TiSeSN3Cl2 in P-1 | r2SCAN+rVV10 | formation energy: -0.51 eV/atom
Ti5Ir in C2/m | vdW-DF (remark: doubtful: it includes the strain energy of another functional's geometry) | formation energy: -0.35 eV/atom
C10H10Cl6IN2P in C2/m | DFT-LDA (remark: doubtful: it includes the strain energy of another functional's geometry) | formation energy: -0.30 eV/atom
ScRh in P4/mmm | r2SCAN meta-GGA | formation energy: -1.10 eV/atom [measured: ScRh (Pm-3m): formation enthalpy = -189 kJ/mol, or -0.979 eV/atom]
Te4As3PS2 in Cm | HSE06+D3(BJ) (remark: doubtful: it includes the strain energy of another functional's geometry) | formation energy: 0.06 eV/atom
Ru5Ni2Sn4 in P3m1 | PET-OMat-S (machine-learned potential) | formation energy: 0.08 eV/atom
AgAuZnSiSe4 in I-4 | r2SCAN meta-GGA | formation energy: -0.36 eV/atom
Y3Sc3B2N8 in R3m | PET-OMat-S (machine-learned potential) | formation energy: -0.88 eV/atom
Cd2GaBiO6 in R3 | SevenNet-0 (machine-learned potential) | formation energy: -1.16 eV/atom
KNiRhCl6 in P-31c | DFT-LDA (remark: doubtful: it includes the strain energy of another functional's geometry) | formation energy: -1.10 eV/atom
Zr3W3Ir2 in Pmm2 | r2SCAN meta-GGA | formation energy: -0.24 eV/atom
Y4LuP5 in I4/m | PET-OMat-S (machine-learned potential) | formation energy: -1.64 eV/atom
Cs2SiF2Br2Cl2 in Fmmm | HSE06 hybrid DFT | formation energy: -2.10 eV/atom
W2ReS3Se3 in Cm | DFT (PBEsol) (remark: doubtful: it includes the strain energy of another functional's geometry) | formation energy: -0.58 eV/atom
SrPdBr6 in R-3m | DFT (PBEsol) | formation energy: -1.08 eV/atom
BaHgSb2 in P4/nmm | DFT (PBEsol) | formation energy: -0.57 eV/atom
TaPd6Zn in P4/mmm | DFT (PBEsol) | formation energy: -0.50 eV/atom
In4Al2NAs5 in P3m1 | PBEsol+D3 (remark: doubtful: it includes the strain energy of another functional's geometry) | formation energy: -0.19 eV/atom
Mg2GeO4 in C2/m | RPA@r2SCAN | formation energy: -2.48 eV/atom
Ba2PdSe in R-3m | DFT-LDA | formation energy: -1.24 eV/atom
AgInSb in I4mm | HSE06 hybrid DFT | formation energy: 0.10 eV/atom
WAlSe4 in Pmmm | r2SCAN meta-GGA | formation energy: -0.37 eV/atom
KAlSeS in P1 | DFT (PBEsol) | formation energy: -1.19 eV/atom
Ta3Cr2Rh in P4/mmm | SevenNet-l3i5 (machine-learned potential) | formation energy: -0.20 eV/atom
Zr2PdAu3Al2 in P3m1 | r2SCAN+rVV10 | formation energy: -0.68 eV/atom
Hf2PdNi3Al2 in P3m1 | LAK (remark: doubtful: it includes the strain energy of another functional's geometry) | formation energy: -0.59 eV/atom
Pd3Ga in P63/mmc | OFR2 | formation energy: -0.44 eV/atom
In2SnGeSe4 in P2/m | SOGGA | formation energy: -0.35 eV/atom
Rb2K2CdBi2 in R-3m | r2SCAN meta-GGA | formation energy: -0.49 eV/atom
Y4O3 in I4/mmm | revTPSS (remark: doubtful: it includes the strain energy of another functional's geometry) | formation energy: -2.50 eV/atom
Cu4Al3 in R3 | DFT (PBEsol) | formation energy: -0.14 eV/atom
MnFe5Ni2 in I4/mmm | LAK (remark: doubtful: it includes the strain energy of another functional's geometry) | formation energy: 0.14 eV/atom